Simulation summary

Crystal; Symmetry; Functional; Result; experiment
rutile iron(II) fluoride; -; PBEsol; largest atomic spin magnetic moment 3.270 μ_B; ordered moment = 4.05 μB (rutile, powder, for Fe, neutron diffraction)
hcp tantalum; P63/mmc; PBEsol; volume per atom 18 Å^3/atom; Ta (P-421m): volume = 18.34 Å³/atom (diffraction)